Crystal, Space group, Case, Theory, Remark, Calculated band gap [eV], observed
rhombohedral W2PtAl3 intermetallic, R-3m, -, HSE, -, 0.00, -
cadmoselite (cadmium(II) selenide), -, applied [11-20]–[0001] shear of +4.5%, PBE0-1/3, -, 2.65, unstrained CdSe (P63mc): band gap 1.7 eV (bulk)
trigonal lead metaantimonate, P-31m, -, HSE06@PBE, -, 3.24, "optical gap 3.54 eV (taking the edge as indirect, at an unstated temperature, by diffuse reflectance, on a powder)"
rhombohedral CoNi3GeSi3, R3, "+3% biaxial strain in (0001), no Poisson relaxation", HSE, -, 0.00, -
rhombohedral Ca2Cu3Ga intermetallic, R-3m, -, HSE, -, 0.00, -
trigonal ordered HgBeSe0.5Te1.5, P3m1, "(10-10) biaxial strain, ε = +0.8%", HSEsol, -, 0.26, -
Hg4SeSTe2, I-4, on the lattice of Cd4SeSTe2, HSE, -, 0.00, -
PbMg2SeTe2, Cm, on the lattice of PbCd2SeTe2, GGA-PBEsol, -, 1.45, -
Y3ScO6, R-3, +4.5% uniaxial strain along [0001], HSE, -, 5.96, -
monoclinic ordered Sn0.5Ge0.5Si2C2, Cm, "(010) biaxial strain, ε = -2.4%", GGA-PBEsol, -, 0.00, -
tetragonal ordered SrZr0.5Ti0.5O3, P4/mmm, lattice fixed to that of Ca2ZrTiO6, DD-r2SCANH, -, 3.94, -
rhombohedral ordered In0.75Al0.25P, R-3m, under uniaxial strain of +1.5% in the [0001] direction, GGA-PBEsol, -, 0.00, "In0.75Al0.25P (alloy, P63mc): band gap 2.05 eV (nanostructure, 300 K, cathodoluminescence)"
Ca3Au2Hg2Sb4, P-3m1, -, LDA, -, 0.00, -
tetragonal FeCo5Ga2 intermetallic, I4/mmm, under uniaxial strain of +2% in the [100] direction, LDA (VWN), -, 0.00, -
rhombohedral Ti3Ag3Ir2 intermetallic, R-3m, -, HSE12s, -, 0.00, -
monoclinic Sc2PdSi2 (scandium palladium silicide), C2/m, -, HSE, -, 0.00, -
Hf3S3Se2Te, P3m1, -, HSE06+D3(BJ), -, 0.00, -
orthorhombic K2PdS2 (potassium palladium sulfide), Cmc21, -, LDA, -, 1.07, -
BaTiS3, P4mm, -, HSE, -, 0.42, "BaTiS3 (hexagonal, P63cm): band gap 0.3 eV (approximate value)"
orthorhombic Na3TaSe3Te, Cmc21, -, GGA-PBEsol, -, 1.16, -
GeSiO3, Pm-3m, -, HSE, -, 3.51, -
orthorhombic Ag2In2GaSn3 intermetallic, C222, "+2% biaxial strain in (100), no Poisson relaxation", HSE, doubtful: it relaxed to a cell whose proportions differ from the given one's by over 8%, 0.00, -
rhombohedral Sc2MnGeO6, R3, -, HSE, -, 3.94, -
rhombohedral Cu3AuSn6 intermetallic, R-3m, under uniaxial strain of -3% in the [0001] direction, vdW-DF2, -, 0.00, -
monoclinic C6H3Cl2NO2, P21/m, -, r2SCAN+D3(BJ), -, 2.41, -
orthorhombic RuCo2GeSi2, Amm2, under uniaxial strain of +2% in the [001] direction, PBEsol+DMFT, -, 0.00, -
beta-TaNO, P21/c, -, LMBJ, -, 3.21, band gap 2.5 eV (approximate value)
Ni8B3C, P422, -1.2% biaxial strain in the (110) plane, HSE, -, 0.00, -
hexagonal SrAgSb (strontium silver antimonide), P-6m2, lattice fixed to that of BaAgSb, GGA-PBEsol, -, 0.00, -
rhombohedral BaPd2Ga intermetallic, R-3m, "(0001) biaxial strain, ε = -1%", rev-vdW-DF2, -, 0.00, -
Sr5CaLi4, P4/mmm, on the lattice of Sr5CaMg4, r²SCAN, -, 0.00, -
rhombohedral Ni3Te4 (nickel telluride), R-3m, P = 5 GPa, HISS, -, 0.00, -